First-principles data

With r2SCAN meta-GGA, we obtain for tetragonal TiVC (I41md) a bulk resistivity at room temperature of 60.0 μΩ-cm.

Calculations on hexagonal AlGa (P-6m2) with WC (remark: doubtful) yield an average band velocity magnitude at E_F of 14.86 10⁵ m/s.

Calculations on rhombohedral CsYTeSe (R3m) with r2SCAN meta-GGA yield a lowest q = 0 optical phonon frequency ν_opt (minus sign if imaginary) of 54.40 cm⁻¹, an average ε_∞ of 5.457, a zero-frequency electronic refractive index (directional average) of 2.336 and a signed birefringence (n_ε − n_ω) of -0.224.

Calculations on NbGe2 (I4/mmm) (on the lattice of VGe2) with r2SCAN meta-GGA yield a lowest q = 0 optical phonon frequency ν_opt (minus sign if imaginary) of 202.3 cm⁻¹.

Calculations on tetragonal Sr3Sc2Cu2O5Se2 (I4/mmm) with DFT-LDA yield a direction-averaged hole mass m_h (harmonic mean) of 0.770 m_0.

Calculations on MgScCu (Cmcm) with DFT-LDA yield a DOS within ~0.2 eV of E_F of 0.773 states/eV per atom.

Calculations on orthorhombic BeMg3Se2Te2 (Pmm2) with r2SCAN+rVV10 (remark: doubtful) yield a direction-averaged hole mass m_h (harmonic mean) of 0.685 m_0.

With HSE06 hybrid DFT, we obtain for hexagonal ditungsten nitride (P63/mmc) (-0.8% (0001) biaxial strain) a DOS within ~0.2 eV of E_F of 0.388 states/eV per atom, an E_strain of 3.917 meV/atom and an average of the two in-plane principal stresses (tension taken as positive) of -6.804 GPa.

Calculations on monoclinic InAl3P2Sb2 (Cm) (+0.75% [010]/[001] shear strain) with HSE06 hybrid DFT yield a lowest q = 0 optical phonon frequency ν_opt (minus sign if imaginary) of 49.56 cm⁻¹.

With PET-OMAD-S (machine-learned potential), we obtain for orthorhombic Mo3B4 (Immm) an average volume per atom of 9.5 Å^3/atom.

With DFT (PBEsol), we obtain for rhombohedral InGaO3 (R3c) (+1.5% (0001) biaxial strain) an average volume per atom of 11.2 Å^3/atom. When unstrained InGaO3 (P63/mmc) is measured, the volume is 11.42 Å³/atom (diffraction).

Calculations on tetragonal AgCuAl2 (I-4m2) with DFT (PBEsol) yield an average volume per atom of 14.7 Å^3/atom.

With DFT (PBEsol), we obtain for HfV2Mo3 (Cmmm) a bulk modulus B of 208 GPa.

Calculations on IrIn2 (I4/mcm) with r2SCAN meta-GGA yield an average volume per atom of 20.1 Å^3/atom.

Calculations on CaAl2Si2-type BaCd2As2 (P = 1 GPa) with r2SCAN meta-GGA yield an average volume per atom of 27.2 Å^3/atom.

Calculations on trigonal Rb2LiIrI6 (P-3m1) (P = 1 GPa) with RS-DDH yield a computed electronic band gap of 3.25 eV.